Calculated properties

InAl₂PAs₂(100) surface (Imm2), 4.1 Å film; PBE+D4; computed band gap 1.93 eV
vanadium tungsten nitride (VWN₂) (Imm2), Mn incorporated on the vanadium sublattice, 1 in 8; DFT (r2SCAN); lattice constant a 2.820 Å; lattice constant b 5.497 Å; lattice constant c 4.863 Å; mean distance from the doped site to its 6 nearest neighbours 2.199 Å; change in volume per atom 0.618 %
HfZrTiS6 (R3); GLLB-SC; hole mass (harmonic mean over directions) 0.769 m_e
Al5InP2As3Sb (Cm); PET-MAD-S 1.6 (machine-learned potential); formation energy -0.51 eV per atom
rutile GeO₂(100) surface, 4.5 Å film; DFT-LDA; electron affinity 6.34 eV
Ti₃Mo₃C₂P₄ (P-3m1), neutral native Ti interstitial, 48-atom cell, from the pure elements; DFT-LDA (remark: doubtful: it includes the strain energy of another functional's geometry); formation energy 2.42 eV
Rb2Pd3Se4 (Fddd); DFT (r2SCAN); computed smallest direct gap 1.206 eV
hafnium vanadium oxide (HfVO₄) (Cmmm), (010)-oriented surface, 10.0 Å film; DFT (PBE); work function 4.99 eV
I-AuBr; DFT (PBEsol); density 8.243 g/cm³; mean distance to the nearest neighbour 2.407 Å; lattice constant a 7.052 Å; lattice constant c 8.971 Å; mean distance from Br to its 2 nearest neighbours 2.407 Å; vs measured: a = 6.94, c = 9.252 Å (diffraction); AuBr (phase not stated): density = 7.9 g/cm³
alpha-NaFeO2-type KBiS₂(11-20) surface, 8.3 Å film; HSE06@PBE; computed smallest direct gap 2.756 eV; vs measured: bulk KBiS2 (alloy, Fm-3m): band gap = 1.23 eV (diffuse reflectance)
chalcopyrite LiGaSe₂; DFT (PBEsol); volume 23.3 Å³ per atom; vs measured: LiGaSe2 (Pna21): volume = 22.98 Å³/atom (diffraction)
BaPbSn2O6 (Fm-3m); MACE-MPA-0 (machine-learned potential); shear modulus (Hill average) 79.34 GPa; Young's modulus (Hill average) 197.0 GPa; highest zone-centre vibration of the computed cell 690.5 cm⁻¹
titanium molybdenum silicide (Ti₂MoSi₆) (C222); DFT (r2SCAN); formation energy -0.51 eV per atom
barium platinum gold arsenide (Ba₂PtAuAs₂) (P-6m2), (11-20)-oriented surface, 8.9 Å film; DFT (PBE); work function 3.37 eV
lithium carbide (LiC) (Immm), neutral Li vacancy, under -1% of biaxial strain in the (001) plane, 64-atom cell; DFT (PBE); mean outward shift of the defect site's first shell of neighbours 0.104 Å; largest shift of a host atom 0.260 Å
ordered ZnSe₀.₅Te₀.₅(11-20) surface (R3m), 4.2 Å film; DFT-LDA; electron affinity 3.09 eV
intermetallic WRe, (010) film, about 9 Å thick ({110} on the underlying cubic axes), with Ru for the outermost Re; rSCAN; work function 5.09 eV
tantalum niobium nitride (TaNbN) (P4/nmm), (100)-oriented surface, 7.8 Å film; DFT (PBEsol); surface energy 2.68 J/m²
molybdenum phosphide (MoP₂) (C2/m); PET-OMAD-S (machine-learned potential); shear modulus (Hill average) 105.5 GPa; Young's modulus (Hill average) 264.5 GPa; Poisson's ratio (Hill average) 0.254; longitudinal speed of sound in a polycrystal 7.239 km/s; transverse speed of sound in a polycrystal 4.157 km/s; elastic Debye temperature 566.0 K
scandium gallium aluminum oxide (Sc₂GaAlO₆) (R3), Zr incorporated on the Sc sublattice (site 2 of 2), 1 in 8; PBE0 (remark: doubtful: the moment doesn't fit the electron count, so bands are partly filled on this k-mesh); computed widest gap near the Fermi level 5.988 eV; computed gap between filled and empty levels 0.000 eV; net spin moment of the cell 0.750 μB; largest spin moment on one atom 0.250 μB
Hf₂GeSiO₈ (I-4), neutral F interstitial, 24-atom cell; DFT (PBEsol); net spin moment of the cell 1 μB; largest spin moment on one atom 0.337 μB
titanium cobalt nickel silicide (TiCoNi₂Si₂) (Pmc2₁), neutral Co vacancy, 24-atom cell, from the pure elements; DFT-LDA; formation energy 1.68 eV
intermetallic AgAl₃ (P-1), neutral native Ag interstitial, 32-atom cell, Ag-rich; PET-OMAD-S (machine-learned potential); formation energy 2.35 eV
In4Al2As5Sb (P1), Ge substituting for Al (site 1 of 2), 1 in 4; DFT (PBEsol); substitution energy 1.25 eV
SrCaPBr(110) surface (P4/mmm), 9.2 Å film; hybrid DFT (HSE06); computed smallest direct gap 1.312 eV
InGaS2 (R3m), sheet, 1 layer; r2SCAN+rVV10 (remark: doubtful); electron affinity 4.04 eV
tantalum vanadium carbide (Ta₂VC₃) (C2/c); DFT (PBEsol); lattice constant a 5.324 Å; lattice constant b 9.264 Å; lattice constant c 5.334 Å; density 12.01 g/cm³; mean distance to the nearest neighbour 2.132 Å; β of the conventional cell 109.3 °
zirconium carbide (Zr₃C₂) (R-3c), (0001)-oriented surface, 8.0 Å film; DFT (PBE); work function 4.42 eV
monoclinic Ga₂O₃(100) surface, 17.9 Å film; PBE+D3; ionization energy 7.01 eV
Be (P6₃/mmc); SCAN; density of states within about 0.4 eV of the Fermi level 0.060 states/eV per atom
lithium aluminum sulfide (LiAlS₂) (R3m), Sn incorporated on the Al sublattice, 1 in 7; DFT (PBE); computed widest gap near the Fermi level 1.127 eV; computed gap between filled and empty levels 0.090 eV
bcc Fe (Im-3m), (001) surface, 9.9 Å film; DFT (r2SCAN); density of states within about 0.2 eV of the Fermi level 0.678 states/eV per atom; spin polarisation near the Fermi level -56.07 %; largest spin moment on one atom 3.160 μB